First-principles data

VTa2W3 (space group P4/mmm); r2SCAN+SOC; ΔHf: -0.06 eV/atom
Nb2AsP (space group Cm); BEEF-vdW; mean atomic volume: 16.9 Å3/atom
CoNi2Pd (space group R3m, No. 160), -1.2% equibiaxial strain in (0001); PET-OMat-S (machine-learned potential) (remark: without LO-TO splitting); highest optical phonon frequency at Γ: 296 cm-1
Cu2GeSb2SiZr2 (space group P-4m2, No. 115); PBEsol; lowest zone-center optical phonon frequency (negative if imaginary): 71.22 cm-1; ρab (phonon-limited, 300 K): 22.48 uOhm cm; ρc (phonon-limited, 300 K): 89.82 uOhm cm; total EPC strength λ: 0.228; 300 K electron mean free path: 12.25 nm
GeMoSi (space group P3_212, No. 153), 9 GPa; WC; theoretical band gap Eg: 0.00 eV
hcp Cd (space group P63/mmc), at 3 GPa; r2SCAN; unit cell dimension a: 2.929 angstrom; c-axis lattice parameter: 5.619 angstrom; density: 8.945 g/cm³; ⟨dNN⟩: 2.929 angstrom; minimum first-shell coordination distance d_min of Cd: 2.929 angstrom; d_max from Cd to its first coordination shell: 3.279 angstrom [measured: Cd (distorted hexagonal, P63/mmc) at ambient pressure: density = 8.65 g/cm³; Cd (hcp, P63/mmc) at ambient pressure: a = 2.98, c = 5.63 Å (298 K)]
Cd3HgSn4Se4 (space group P3m1); PBEsol; electronic density of states near the Fermi level (within about 0.4 eV): 0.326 states/eV per atom; highest Γ-point phonon frequency of the simulation cell: 152.8 cm-1; excess enthalpy over a mechanical mixture of P3m1 HgSnSe and P3m1 CdSnSe: 0.858 meV/atom
CdClI3Rb2 (space group Immm, No. 71), cell parameters taken from Rb2MgI3Cl; DD-r2SCANH; theoretical band gap Eg: 4.09 eV
Mg2Ti3 (space group R-3m, No. 166); MACE-MPA-0 (machine-learned potential); mean atomic volume: 19.0 Å3/atom
Br3Cs3CuFr (space group Amm2, No. 38); PBEsol; mean electronic dielectric constant ε∞: 3.126; static refractive index n(0) averaged over directions: 1.768
BaBi2CaI2O4 (space group Amm2, No. 38); MS1 (remark: doubtful: it includes the strain energy of another functional's geometry); excess enthalpy over a mechanical mixture of Cmcm CaBiO2I and Cmcm BaBiO2I: 10.63 meV/atom
I5InNa4 (space group Immm, No. 71); r2SCAN (remark: doubtful); electron effective mass m*: 0.35 m₀
ZnScGaSeS2Te (space group P1); MACE-MPA-0+D3(BJ) (machine-learned potential); ΔHf: -0.90 eV/atom
Hf2NZn (space group R-3m, No. 166); r2SCAN+D3(BJ)-ATM; ΔHf: -1.07 eV/atom
Cd2MgTe4Zn (space group Amm2, No. 38); PBEsol; mean atomic volume: 32.3 Å3/atom
AsB5P3Sb (space group R3m, No. 160), strained +1.8% in shear between [1-100] and [0001]; PBEsol; lowest zone-center optical phonon frequency (negative if imaginary): 88.57 cm-1
C3SiTiV (space group P3m1, No. 156), 1.5 GPa; HSE06; electronic density of states near the Fermi level (within about 0.2 eV): 0.256 states/eV per atom
AgCa2IO6 (space group R3, No. 146); PBEsol; unit cell dimension a: 5.724 angstrom; c-axis lattice parameter: 15.23 angstrom; density: 4.739 g/cm³; ⟨dNN⟩: 2.016 angstrom; minimum first-shell coordination distance d_min of Ag: 2.206 angstrom; d_max from Ag to its first coordination shell: 2.206 angstrom
Cl4PbTl2 (space group C2/m, No. 12); PBEsol; highest Γ-point phonon frequency of the simulation cell: 201.6 cm-1
C2Mo4PZn (space group P-6m2, No. 187), cell parameters taken from Nb4ZnC2P; HSE06; theoretical band gap Eg: 0.00 eV
B2ReV (space group Amm2, No. 38); PBEsol; mean atomic volume: 9.3 Å3/atom
ZrGeO4 (space group Cmmm), -2.25% biaxial strain in the (010) plane, other dimensions held; mBEEF; theoretical band gap Eg: 2.27 eV
SrRu2O6 (space group P-31m), -1.5% biaxial strain in the (0001) plane; LDA; mean atomic volume: 12.9 Å3/atom
Cu2GeTe4Zn (space group I-42m, No. 121), [100] axis strained uniaxially by -0.75%; PET-MAD-S 1.6 (machine-learned potential); lowest zone-center optical phonon frequency (negative if imaginary): 59.65 cm-1
Zn2SSe (space group R3m); r2SCANh+SOC; theoretical smallest valence-to-conduction band gap at the same k-point: 2.545 eV
Ge9Si (space group I-4m2, No. 119), [110] axis strained uniaxially by -1.6%; PET-OMAD-S (machine-learned potential); strain energy: 1.361 meV/atom; uniaxial tensile stress (negative in compression): -1.212 GPa
Hg3SSeTe (space group P3m1, No. 156); PET-OMat-S (machine-learned potential); stiffness matrix element C44: 10.84 GPa; Poisson's ratio (Hill): 0.351; aggregate compressional wave velocity VP: 2.779 km s⁻¹; polycrystalline transverse sound velocity: 1.330 km s⁻¹; θD^el: 140.9 K
HfN4TiZr2 (space group I4/mmm, No. 139); SevenNet-0 (machine-learned potential); mean atomic volume: 11.6 Å3/atom
CdHgSe4Zn2 (space group P3m1, No. 156), 6 GPa; PBEsol; mean atomic volume: 23.2 Å3/atom
Au4La5YZn2 (space group I4mm, No. 107); HSE06; ΔHf: -0.65 eV/atom
monoclinic AsSi (space group C2/m, No. 12); DD-PBE0; theoretical smallest valence-to-conduction band gap at the same k-point: 1.534 eV [measured: band gap = 1.45 eV (powder, diffuse reflectance)]
GeRu2SiY (space group I4mm, No. 107); HSE06; theoretical band gap Eg: 0.00 eV